Q: What does DFT (r2SCAN) give for SrNb2C2 (space group P2/m) (-2% biaxial strain in the (001) plane)?
A: The lattice parameter along the a axis is 4.933 Å, the lattice parameter b is 3.204 Å, the unit-cell parameter c is 5.837 Å, the crystal density is 5.767 g/cc, the mean nearest-neighbour (NN) spacing is 2.223 Å and the minimum first-shell distance around Sr is 2.919 Å.

Task: estimate the DFT-PBEsol result for Na2SeO3 (space group P321).
Answer: V/N 14.3 Å³/atom
In experiments on Na2SeO3 (P21/c), the volume is 14.03 Å³/atom (293 K, diffraction).

Q: What does DFT-PBE give for CuPdNiSn (space group F-43m) (on the lattice of CuPdNiGa)?
A: The electronic density of states near the Fermi level (within about 0.2 eV) is 0.429 states/eV per atom, the average band velocity magnitude at EF is 7.881 10⁵ m/s and the maximum site-projected spin moment is 0.000 Bohr magnetons.

Q: What does DFT-PBEsol give for LiI (space group Fm-3m) (-3% biaxial strain in the (001) plane, other dimensions held)?
A: The theoretical minimum direct energy gap is 4.578 eV.
Measurements on unstrained LiI (NaCl structure, Fm-3m) find a band gap of 6.1 eV.